## SrRuO3 (SRO) in Imma, #74
DFT-PBEsol results
density of states within about 0.4 eV of the Fermi level: 0.838 states/eV per atom
largest spin moment on one atom: 0.000 μB
expt.: SrRuO3 (Pnma): ordered moment 1.4 μB (for Ru, neutron powder diffraction)

## ordered MoS1.5Se0.5 in Pmn2_1, #31, neutral vacancy on the Mo sublattice (V_Mo) (next to 3 S and 3 Se), 24-atom simulation cell
r2SCAN+rVV10 results
calculated gap between filled and empty levels: 0.057 eV

## NiCo2Si6 in P-3m1, #164, Li-on-Ni substitution (Li_Ni), substitution level 1/4
DFT-PBEsol results
substitution energy: 2.7 eV

## cubic Ge3As4 in #220, Ce dopant on a Ge site, 1-in-12 replacement
DFT-r2SCAN results
substitution energy: -2.3 eV

## Al4CuRu in R-3m, #166
DFT-PBEsol results
remark: without LO-TO splitting
highest zone-center phonon: 315 cm-1

## FeB-type titanium monosilicide in Pnma, #62, (001) face, film thickness 5.0 Å
DFT (LDA) results
density of states within about 0.2 eV of the Fermi level: 1.255 states/eV per atom

## Al2ScYO6 in R32, #155
DFT-r2SCAN results
hole mass (harmonic mean over directions): 0.957 m_e
highest zone-centre vibration of the computed cell: 782.6 cm⁻¹

## hcp copper in P6_3/mmc, #194
SCAN results
density of states within about 0.2 eV of the Fermi level: 0.320 states/eV per atom
mean Fermi velocity: 10.06 10⁵ m/s